Computed values

DFT-r2SCAN gives Hg3S2Se (space group P-4m2) (P-4m2 order with 44% unlike pairs) a volume of 27.3 Å^3/atom.
PET-OMat-S (machine-learned potential) gives Pb4SrTe5 (space group R-3m) ((0001) in-plane biaxial strain of -0.8%) a volume of 35.8 Å^3/atom.
DFT-PBEsol gives Ru4CoCu3Al8 (space group Amm2) a volume of 12.9 Å^3/atom.
Measurements on unstrained C18H12F4 (P-1) find a volume of 10.41 Å³/atom (183 K, diffraction). r2SCAN+D3(BJ) gives C18H12F4 (space group P-1) (uniaxial strain ε = -2% along [010]) a volume of 9.9 Å^3/atom.
mBEEF gives Rb2LaYO4 (space group P2/m) a volume of 18.6 Å^3/atom.
rVV10 gives SiMnSe4 (space group C2/m) a volume of 21.5 Å^3/atom.
PET-MAD-S 1.6 (machine-learned potential) predicts that LaZrAgN (space group Cmcm) ((100) in-plane biaxial strain of -2%) has a volume of 19.3 Å^3/atom.
DFT-r2SCAN predicts that Sn3Bi4 (space group P-43m) (at 2 GPa) has a volume of 35.9 Å^3/atom.
DFT-HSE06 gives YbI2 (space group Pnma) a volume of 40.0 Å^3/atom.
DFT-PBEsol predicts that Ag3Ru4 (space group R-3m) ((0001) in-plane biaxial strain of -1%) has a volume of 14.6 Å^3/atom.
DFT-r2SCAN predicts that ZrTa2Fe3 (space group P4/mmm) (alternating spin-up and spin-down (100) planes) has a volume of 14.9 Å^3/atom.
rev-vdW-DF2 gives MgVI4 (space group P2/m) a volume of 32.7 Å^3/atom.